vanadium molybdenum tantalum sulfide (VMo2TaS8) in Pmm2, no. 25, strained +4.5% in shear between [010] and [100]; rVV10 (remark: without LO-TO splitting); highest phonon wavenumber at q = 0 (without LO–TO splitting): 404 cm⁻¹
Na4Cs4PoTe3 in I4mm, no. 107; r2SCAN; average electron effective mass: 0.24 m0
zinc blende indium antimonide, ε_[110] = +2%, uniaxial; r2SCAN (remark: without LO-TO splitting); highest phonon wavenumber at q = 0 (without LO–TO splitting): 174 cm⁻¹; vs experiment: unstrained InSb (F-43m): highest zone-centre phonon = 179.5 cm⁻¹ (300 K, THz-TDS and far-FTIR reflectivity)
WTiSi2 in P4mm, on the lattice of WMoSi2; HSE06; average DOS within approximately ±0.2 eV of the Fermi level: 0.353 states/eV per atom; mean Fermi velocity ⟨vF⟩: 6.649 10⁵ m/s
LaYO3 in P3m1, 1 + 1 superlattice; LDA; calculated energy band gap: 3.91 eV
cesium rubidium tin oxide (CsRbSn2O3) in R-3m, no. 166, -1.6% (10-10) biaxial strain; r2SCAN; min. optical phonon freq. at Γ (imag. as negative): 52.77 cm⁻¹
Rb2FCl in R-3m; PBEsol; cell volume per atom: 27.9 Å³ per atom
hafnium molybdenum tin sulfide (HfMoSn2S8) in C2/m, no. 12, at 0.5 GPa; PET-OMat-S (machine-learned potential); cell volume per atom: 23.4 Å³ per atom
B19 IrMo in Pmma, no. 51, -1% (001) biaxial strain; r2SCAN; min. optical phonon freq. at Γ (imag. as negative): 107.2 cm⁻¹
δ′-NbN in P63/mmc, +1.6% uniaxial strain along [0001], other dimensions held; r2SCAN; average DOS within approximately ±0.2 eV of the Fermi level: 0.183 states/eV per atom; mean Fermi velocity ⟨vF⟩: 4.148 10⁵ m/s; orientationally averaged unscreened plasma frequency: 2.829 eV; intraband plasma energy for polarisation parallel to the basal plane: 2.659 eV; c-axis unscreened plasma energy: 3.140 eV; ρ × λ (directional average): 28.15 10⁻¹⁶ Ω m²; vs experiment: NbN (Fm-3m): plasma energy = 9.15 eV (film, Drude-Lorentz fit to a published dielectric function), plasma energy = 10.6 eV (film, ellipsometry)
ordered Na1.5Li0.5SrO2 in Cm, no. 8, +1% (100) biaxial strain; r2SCAN; E_strained − E_unstrained: 1.158 meV per atom; ⟨σ∥⟩ (tension positive): 1.257 GPa
Pd3In intermetallic in Pm-3m, no. 221, -0.75% (111) biaxial strain; r2SCAN; cell volume per atom: 15.9 Å³ per atom
CaMgGe3 in Pmn21; HSE12; calculated energy band gap: 0.00 eV
Sr2PBr in I41/amd; PBEsol; Debye temperature ΘD from the average sound velocity: 253.5 K
WNbGe2Si2 in P4mm, no. 99; revTPSS; average DOS within approximately ±0.2 eV of the Fermi level: 0.255 states/eV per atom
Nb2AlC in R3m; r2SCAN; cell volume per atom: 14.5 Å³ per atom
ordered Ti0.5Zr0.5Zn in Fm-3m, no. 225; vdW-DF-cx; calculated energy band gap: 0.00 eV
Ag3Cu2 intermetallic in C2/m, no. 12; PET-OMAD-S (machine-learned potential); ΔHf: 0.09 eV atom⁻¹
europium lanthanum palladium antimonide (EuLaPd2Sb2) in P-3m1, no. 164; r2SCAN; polycrystalline transverse sound velocity: 1.883 km/s; Debye temperature ΘD from the average sound velocity: 213.1 K
manganese palladium copper germanide (MnPdCuGe2) in I-4m2, no. 119; PBEsol; cell volume per atom: 15.3 Å³ per atom
NaO in P63/mmc, at 4.5 GPa; SevenNet-0 (machine-learned potential); cell volume per atom: 11.9 Å³ per atom; vs experiment: NaO (P-62m) at ambient pressure: volume = 12.48 Å³/atom (diffraction)
Hg2Ag3 intermetallic in C2/m, no. 12; r2SCAN; cell volume per atom: 19.1 Å³ per atom
InNbO4 (indium niobate) in Pnc2, no. 30; r2SCAN+D3(BJ); static relative permittivity: 19.2
ScNi2Zn intermetallic in Immm, no. 71; HSE06; average DOS within approximately ±0.4 eV of the Fermi level: 0.534 states/eV per atom